[PET-OMat-S (machine-learned potential)] CoNiSi2 (space group Pmm2): heat of formation = -0.45 eV per atom
[LDA] Al2YN3 (space group P-3m1) (remark: doubtful: it includes the strain energy of another functional's geometry): heat of formation = -1.57 eV per atom
[PBEsol] In4PAsSb2 (space group Pmm2): heat of formation = -0.11 eV per atom
[PBE] PbSiCSn (space group P3m1) (remark: doubtful: it includes the strain energy of another functional's geometry): heat of formation = 0.48 eV per atom
[LAK] ZrTiO4 (zirconium titanate) (space group Cmmm) (remark: doubtful: it includes the strain energy of another functional's geometry): heat of formation = -3.54 eV per atom [lab value: ZrTiO4 (Pbcn): formation enthalpy = -2024.1 kJ/mol, or -3.4964 eV/atom (298 K)]
[PBEsol] NbTiSi4 (space group Amm2): heat of formation = -0.59 eV per atom
[PET-OMat-S (machine-learned potential)] In2PSb (space group R3m): heat of formation = -0.12 eV per atom
[rSCAN] VWSeTe3 (space group P3m1) (remark: doubtful: it includes the strain energy of another functional's geometry): heat of formation = -0.34 eV per atom
[r2SCAN] pyrochlore Lu2Hf2O7 (space group Fd-3m): heat of formation = -3.77 eV per atom
[PBEsol] PtSi (space group Pmmn): heat of formation = -0.69 eV per atom [lab value: PtSi (Pnma): formation enthalpy = -120 kJ/mol (298.15 K)]
[PBE] Al7As6Sb (space group R3m) (remark: doubtful: it includes the strain energy of another functional's geometry): heat of formation = -0.43 eV per atom
[SCAN] MnPSe3 (space group C2) (remark: doubtful: it includes the strain energy of another functional's geometry): heat of formation = -0.27 eV per atom
[r2SCAN] tetragonal γ-lithium aluminate (remark: doubtful: it includes the strain energy of another functional's geometry): heat of formation = -2.92 eV per atom [lab value: formation enthalpy = -1190 kJ/mol (298 K, Kubaschewski's thermochemical tables)]
[PBE] Ru2BiTiO6 (space group R3) (remark: doubtful: it includes the strain energy of another functional's geometry): heat of formation = -1.37 eV per atom
[MACE-MPA-0 (machine-learned potential)] Tl3AsSe3 (thallium arsenic selenide) (space group R3m): heat of formation = -0.33 eV per atom
[r²SCAN+SOC] GaBi (gallium bismuthide) (space group P63/mmc) (remark: doubtful: it relaxed to a cell whose proportions differ from the given one's by over 8%): heat of formation = 0.14 eV per atom